Calculated properties

| compound | symmetry | case | theory | remark | result | measured |
|---|---|---|---|---|---|---|
| Ti6Sc2CuN7 | P4332 | - | r²SCAN | - | calculated density 5.31 g/cm³; cohesive energy E_c 6.24 eV/atom; total DOS at the Fermi energy 0.158 per eV per atom | - |
| Ag7BeZnIn23As16Se16 | P1 | - | HSEsol | - | magnetic moment 0.0 μB/atom | - |
| ReAu3AlSi | P4/nmm | (001) surface | RPBE | - | COOH adsorption energy (RPBE) -0.07 eV; HCOO adsorption energy (RPBE) -0.47 eV; RPBE adsorption energy difference (COOH minus HCOO) 0.39 eV | - |
| LiCr4Tc(CO)20(C2HNF2)3(CN)F2 | P1 | - | r2SCAN+rVV10 | - | formation energy -0.7 eV/atom | - |
| Ir2Th | Fd-3m | - | r²SCAN | - | bulk modulus 216 GPa | - |
| AuRuTa2 | Fm-3m | - | r²SCAN | - | volume per atom 17 Å^3/atom | - |
| Al2PtMgO6 | P-1 | - | r²SCAN | - | magnetic moment 0.0 μB/atom | - |
| Bi2W2V3 | I4/mmm | - | r²SCAN | - | computed electronic band gap 0.0 eV | - |
| NiAs-type NiTe | P63/mmc | (10-11) surface, no spin | r²SCAN | - | surface formation energy 0.2 J m-2 | - |
| Sr2N | R-3m | (0001) face | r²SCAN | - | work function Φ 3.3 eV | - |
| ordered SiTe1.25Se0.75 | P21/c | Sb incorporated on the Te sublattice (Sb_Te) | the study of a defect (r2SCAN+rVV10, along one configuration coordinate) | - | Huang-Rhys factor of the defect 5.7; acceptor emission bandwidth at RT 0.24 eV | - |
| Mo5N6 | P63/mcm | - | r²SCAN | - | bulk modulus 307 GPa | - |
| AlRuFeV | P4/nmm | (111) face, without spin polarization | r²SCAN | - | surface formation energy 3.3 J m-2 | - |
| Ta6Hf6CsGe3C6Cl6 | P-62m | - | r²SCAN | - | magnetic moment 0.0 μB/atom | - |
| CdSiN2 | Pna21 | - | r²SCAN | - | formation energy -0.7 eV/atom | - |
| V2NiO6 | Pmma | - | HSE06 | - | volume per atom 13 Å^3/atom | V2NiO6 (P-1): volume 10.88 Å³/atom (diffraction) |
| Ba4KCsO5 | P2/m | - | HSE06 | - | computed E_g (direct) 2.16 eV; computed energy gap including spin-orbit interaction 2.12 eV | - |
| Al5GaTi2Ge | I-4m2 | (001) face | the study of adsorption in HSE06 (starting from r2SCAN's structures) | - | energy of chlorine adsorption with the Heyd–Scuseria–Ernzerhof (HSE06) functional -0.84 eV | - |
| VAl3O6 | C2 | ion: H, by: interstitial, directions: 1 | r2SCAN+U (on a learned potential's structures, which DFT didn't relax again where its forces were small, with any size correction from that potential's own relaxations) | - | diffusion barrier of interstitial hydrogen along the most favourable path 0.15 eV | - |
| V3Ni9Cu2 | Cmmm | (010) surface | RPBE | on (010), next to Cu and Ni | E_a(CO2(g) dissociative adsorption, RPBE) 1.17 eV; CO2 dissociation TS energy (RPBE) 1.17 eV | - |
| GaZn15Mg7NaN16 | P3m1 | - | r2SCANh | - | magnetic moment 0.0 μB/atom | - |
| Au4CsSb12 | Im-3 | (310) face, slab: large | RPBE | - | OH adsorption energy (RPBE) 0.11 eV; OOH adsorption energy (RPBE) 3.44 eV; RPBE adsorption energy difference (OH minus OOH) -3.33 eV | - |
| Sb8O11 | Cm | - | r2SCAN+rVV10 | - | formation energy -1.4 eV/atom | - |
| LiSi2N3 | Cmc21 | - | DD-r2SCANH | - | minimum direct energy gap less the fundamental gap with the dielectric-dependent hybrid DD-r²SCANH 0.50 eV | - |
| InHoBa2Te5 | Cmc21 | - | DD-RSH-CAM | 4f levels left out | computed excess of the smallest direct bandgap over the fundamental bandgap at the DD-RSH-CAM level 0.00 eV | - |
| HgCu2GeTe2S2 | Fmm2 | - | r²SCAN | - | calculated density 6.18 g/cm³; energy relative to competing phases 81 meV atom⁻¹; cohesive energy E_c 3.04 eV/atom | - |
| SnHf7O16 | P1 | - | r²SCAN | - | volume per atom 12 Å^3/atom | - |
| Ba2FeS4 | P21/m | - | r2SCAN+rVV10 | - | volume per atom 26 Å^3/atom | - |
| BaNb6O7 | Cmmm | - | r²SCAN | - | computed electronic band gap 0.0 eV | - |
| TeSO6 | P21 | - | r2SCAN+D4 | - | calculated density 4.23 g/cm³ | - |
| La4GeN2 | Cmcm | (130) face | r²SCAN | - | surface formation energy 0.7 J m-2 | - |
| NiCoWLaSi2 | P3m1 | (10-13) face, without spin polarization | GGA-PBEsol | - | surface formation energy 2.0 J m-2 | - |